At the DFT (r2SCAN) level, orthorhombic RuSi2 in Cmce shows a theoretical bandgap of 0.79 eV.
According to hybrid DFT (HSE06), orthorhombic Cd3MgTe4 in Amm2 has a theoretical bandgap of 1.91 eV.
According to DD-r2SCANH with spin-orbit coupling, Ca3O12Te2Zn3 garnet has a theoretical bandgap of 5.58 eV.
According to hybrid DFT (HSE06), Cu18In9Ga8CmO36 in P-3m1 has a theoretical bandgap of 1.85 eV.
At the DFT (r2SCAN) level, triclinic N17O7Zr16 in P1 shows a theoretical bandgap of 0.00 eV.
According to r2SCAN+D4, rhombohedral bismuth monoselenide in R3m has a theoretical bandgap of 0.00 eV.
According to DD-RSH-CAM with spin-orbit coupling, tetragonal Cd4S2SeTe in I-42m has a theoretical bandgap of 1.87 eV.
According to DFT (r2SCAN), IrPd2Sb3 in Pnma has a theoretical bandgap of 0.00 eV.
At the hybrid DFT (HSE06) level, orthorhombic AlN4ScSr3 in Pnna shows a theoretical bandgap of 2.67 eV.
At the hybrid DFT (HSE06) level, AlTi4Ge2AsO16 in Cmmm shows a theoretical bandgap of 2.91 eV.
At the DD-RSH-CAM with spin-orbit coupling level, orthorhombic Al2GaN3 in Cmc2_1 shows a theoretical bandgap of 5.50 eV. As measured, Al2GaN3 (alloy, P63mc) has a band gap of 4.87 eV (film, optical transmittance and reflectance).
At the DD-r2SCANH level, phenakite (beryllium orthosilicate) shows a theoretical bandgap of 10.12 eV. Experiment gives it a band gap of 8.5 eV (single crystal, 300 K, estimate from VUV reflection and luminescence excitation spectra).